Task: estimate the DFT-LDA result for cubic SnGe7 in P-43m.
Answer: cell volume per atom 23.2 Å³ per atom

Q: What does GFN1-xTB (tight binding) give for cubic aluminum arsenide?
A: The cell volume per atom is 21.7 Å³ per atom.
Measurements on it find a volume of 22.67 Å³/atom (diffraction).

Q: What does DFT (PBE) give for monoclinic Ti3Sn2Sb2 in C2/m?
A: The cell volume per atom is 23.3 Å³ per atom.

Task: estimate the DFT (PBEsol) result for triclinic Zn2Cd3In3 in P1.
Answer: cell volume per atom 21.3 Å³ per atom

Task: estimate the DFT (PBEsol) result for InGa2Al3P2N4 in Cm.
Answer: cell volume per atom 14.4 Å³ per atom

Task: estimate the DFT (PBEsol) result for cubic Rb2KAsF6 in Fm-3m.
Answer: cell volume per atom 18.6 Å³ per atom

Q: What does r2SCAN meta-GGA give for Sb2STe2 in P21/m?
A: The cell volume per atom is 32.5 Å³ per atom.

Task: estimate the MACE-MPA-0 (machine-learned potential) result for orthorhombic CuAl5O8 in Pmna.
Answer: cell volume per atom 9.5 Å³ per atom

Q: What does MACE-MPA-0 (machine-learned potential) give for cubic Co3RuSi8 in Pm-3m?
A: The cell volume per atom is 13.5 Å³ per atom.

Task: estimate the WC result for monoclinic PtCdAl4 in C2/m.
Answer: cell volume per atom 19.0 Å³ per atom

Q: What does PET-OMAD-S+D3(BJ) (machine-learned potential) give for trigonal AlIn2Ga3As6 in P31m?
A: The cell volume per atom is 23.7 Å³ per atom.

Q: What does PET-OMAD-S+D3(BJ) (machine-learned potential) give for monoclinic NaBiCl4 (sodium tetrachlorobismuthate) in C2/m?
A: The cell volume per atom is 26.2 Å³ per atom.

Q: What does r2SCAN meta-GGA give for monoclinic HfGe2SiO8 in P2/m?
A: The cell volume per atom is 9.7 Å³ per atom.

Task: estimate the SevenNet-0 (machine-learned potential) result for tetragonal Li2Pd4BiAsO8 in P4mm.
Answer: cell volume per atom 13.3 Å³ per atom

Task: estimate the PET-OMat-S+D3(BJ) (machine-learned potential) result for orthorhombic SbSI (antimony sulfoiodide) in Pnma.
Answer: cell volume per atom 28.9 Å³ per atom
Measurements on SbSI (Pnma) find a volume of 29.73 Å³/atom (diffraction).

Task: estimate the MACE-MPA-0 (machine-learned potential) result for hexagonal HfRe2 in P6_3/mmc.
Answer: cell volume per atom 17.3 Å³ per atom

Q: What does DFT (PBEsol) give for triclinic Ti2SnGeO8 in P-1?
A: The cell volume per atom is 10.6 Å³ per atom.

Task: estimate the DFT (PBE) result for tetragonal LaLuAl2O6 in I-42m.
Answer: cell volume per atom 10.7 Å³ per atom

Task: estimate the MACE-MPA-0+D3(BJ) (machine-learned potential) result for Cd3ZnS2Se2 in Cmm2.
Answer: cell volume per atom 25.4 Å³ per atom

Q: What does DFT (PBEsol) give for tetragonal Mg2HfSiAs4 in I-4?
A: The cell volume per atom is 25.4 Å³ per atom.

Task: estimate the r2SCAN meta-GGA result for trigonal GaBN2 in P3m1.
Answer: cell volume per atom 8.6 Å³ per atom

Task: estimate the MACE-MPA-0 (machine-learned potential) result for triclinic Li4SnGe3N4O4 in P1.
Answer: cell volume per atom 11.9 Å³ per atom

Task: estimate the PET-OMat-S+D3(BJ) (machine-learned potential) result for InAlS3 in R3c.
Answer: cell volume per atom 19.2 Å³ per atom

Q: What does MACE-MPA-0 (machine-learned potential) give for monoclinic Mg2CdZn3O6 in C2?
A: The cell volume per atom is 13.0 Å³ per atom.